Computed values

Formula, Symmetry, measured, Method, Remark, Result
ZnIn2GeN4, Pc, -, DFT (r2SCAN), no self-trapped carrier was found, electron self-trapping energy 0.00 eV; E_ST (electron localised on a metal or metalloid) 0.00 eV
Ba2P2O7 (barium pyrophosphate), "Pnma, orthorhombic", "volume = 16.36 Å³/atom (296 K, diffraction)", r2SCAN+rVV10, -, volume 16 Å³/atom
HfFe6Ge6, "P6/mmm, hexagonal", -, DFT (r2SCAN), -, total magnetic moment per atom 0.0 μB/atom
RbAg3Te2, "C2/m, monoclinic", -, r2SCAN+rVV10, -, particle elongation (Gibbs–Wulff construction) 1.23; flatness of the Wulff construction 1.19; Wulff area fraction of the main facet family 19 %; area-averaged γ of the equilibrium crystal shape (ECS) 0.41 J/m²; E_f of a 5 nm nanoparticle -0.359 eV/atom; sphericity of the Wulff shape 0.932
Ba3CoN3 (0001), "P63/m, hexagonal", -, DFT (r2SCAN), -, ionisation energy 2.4 eV
NaCuO, "I4/mmm, tetragonal", -, hybrid DFT (HSE06), -, theoretical bandgap 2.7 eV
Al17O21N3, "P1, triclinic", -, DFT (r2SCAN), -, theoretical direct gap E_g^dir 4.99 eV
Ba3AlO5, "Pnma, orthorhombic", -, hybrid DFT (HSE06), -, theoretical bandgap 1.8 eV
Ba3Y2WO9, "Immm, orthorhombic", -, DFT (r2SCAN), -, theoretical bandgap 2.4 eV
BeCdGe2As4, I-42m, -, hybrid DFT (HSE06), -, theoretical direct gap E_g^dir 0.31 eV; theoretical band gap including spin-orbit coupling 0.10 eV; mass density 5.27 g/cm3; energy above the lowest-energy combination of other phases 52 meV/atom
Lu2SI2, "P-3m1, trigonal", -, r2SCAN+rVV10, -, E_form -1.7 eV/atom
MoRh2, Cmcm, -, DFT (r2SCAN), -, volume 14 Å³/atom